Crystal & Symmetry & System & expt. & Method & Remark & Result \\
\hline
Al$_{2}$ZnO$_{4}$ spinel & - & ε$_{biax}$ = +3.6% in the (111) plane & unstrained Al2ZnO4 (Fd-3m): volume = 9.44 Å³/atom (diffraction) & PET-MAD-S 1.6 (machine-learned potential) & - & average volume per atom 10 Å³/atom \\
β-PbO & Pbcm & - & band gap = 2.8 eV (massicot) & r2SCAN+rVV10 & - & calculated E$_{g}$ 2.4 eV \\
TaO$_{2}$ & Fm$\bar{3}$m & - & - & HSE06 hybrid DFT & doubtful: it includes the strain energy of another functional's geometry & energy difference ΔE vs. the rutile-type polymorph 352.7 meV per atom \\
PtLaSbO$_{6}$ & P312 & ε$_{biax}$ = -0.8% in the (10$\bar{1}$0) plane & - & DFT (PBEsol) & - & total energy per atom referenced to zero strain 1.066 meV per atom; mean in-plane normal stress in the tension-positive convention -1.513 GPa \\